Calculated properties

When TaNbCr4C4N2 in #44 is calculated with rMS-RPBEl, the volume is 9.2 Å³ per atom.
When Ca2Ga2S5 in #164 is calculated with PET-OMAD-S+D3(BJ) (machine-learned potential), the volume is 21.3 Å³ per atom.
When defect chalcopyrite MnGa2Se4 (-3.6% equibiaxial strain in (001)) is calculated with DFT (LDA), the volume is 22.4 Å³ per atom. Experiment gives unstrained MnGa2Se4 (I-4) a volume of 24.76 Å³/atom (diffraction).
We ran DFT-PBEsol on Ta2V3 in #69 (at a pressure of 4 GPa) and found that its volume is 14.6 Å³ per atom.
We ran MACE-MPA-0+D3(BJ) (machine-learned potential) on AlNbO4 in #65 and found that its volume is 10.5 Å³ per atom.
We ran SCAN on L12 PtPd3 (-2% equibiaxial strain in (001)) and found that its volume is 14.5 Å³ per atom.
We ran PET-OMat-S (machine-learned potential) on TiVN in #123 and found that its volume is 11.6 Å³ per atom.
We ran r2SCAN+rVV10 on Ti2ZnGe in #123 and found that its volume is 15.0 Å³ per atom.
We ran DFT-PBEsol on Cd2Ge2AsP3 in #5 and found that its volume is 22.8 Å³ per atom.
We ran r2SCAN+D3(BJ) on Cs6B2SO5 in Pm and found that its volume is 32.1 Å³ per atom.
When GeSi2 in #119 (-3% equibiaxial strain in (001)) is calculated with GFN1-xTB (tight binding), the volume is 22.0 Å³ per atom.
We ran MS-B86bl on Na2ScSbTe4 in #10 and found that its volume is 31.1 Å³ per atom.
When CdZnGe in #63 is calculated with AM05 (remark: doubtful: the cell's symmetry or starting geometry may have kept it from a lower structure), the volume is 19.3 Å³ per atom.
When 2H-AuAlO2 in P63/mmc is calculated with LAK, the volume is 11.5 Å³ per atom.
When K4AuICl2 in #10 is calculated with DFT (r2SCAN), the volume is 35.8 Å³ per atom.
When Sr2CrNbO6 in #12 is calculated with DFT (r2SCAN) (remark: not the ground state), the volume is 12.2 Å³ per atom.
When KBrF2 in R-3m is calculated with AM05, the volume is 25.0 Å³ per atom.
We ran DFT (r2SCAN) on K2La2SSe3 in #156 and found that its volume is 31.7 Å³ per atom.
We ran DFT-PBEsol on MgCdHg2Se4 in #121 (+0.8% strain applied along the [100] axis) and found that its volume is 28.0 Å³ per atom.
We ran DFT (r2SCAN) on Na2Rh in #225 and found that its volume is 27.5 Å³ per atom.
We ran DFT (r2SCAN) on Ca2MgPAs in #36 (+2.4% equibiaxial strain in (010)) and found that its volume is 25.3 Å³ per atom.
When MgZn4S4Se in #160 (+3% equibiaxial strain in (0001)) is calculated with PET-OMat-S (machine-learned potential), the volume is 22.3 Å³ per atom.
When Lu3C in #71 is calculated with DFT (r2SCAN), the volume is 22.8 Å³ per atom.
When Gd2Mn2Si5Ge in Amm2 is calculated with hybrid DFT (HSE06) (remark: doubtful), the volume is 17.8 Å³ per atom.
When ZnAg3 in #221 is calculated with rSCAN, the volume is 16.5 Å³ per atom.
We ran SevenNet-0 (machine-learned potential) on double perovskite Cs2NaScBr6 in #225 and found that its volume is 35.9 Å³ per atom.
We ran DFT-PBEsol on Mg2HfZr3In6 in I4mm and found that its volume is 21.4 Å³ per atom.
When HfTiBS in #164 is calculated with DFT-PBEsol, the volume is 14.2 Å³ per atom.
We ran DFT-PBEsol on Nb5Mo3 in #123 (at a pressure of 4.5 GPa) and found that its volume is 16.3 Å³ per atom.
When ZnGa2SnN4 in #25 is calculated with DFT-PBEsol, the volume is 12.4 Å³ per atom.
We ran r2SCAN+rVV10 on V2CoSi2 in Immm and found that its volume is 12.3 Å³ per atom.
We ran DFT (r2SCAN) on vacancy-ordered double perovskite Rb2PdCl6 in Fm-3m and found that its volume is 27.3 Å³ per atom. Measurements on it find a volume of 27.69 Å³/atom (diffraction).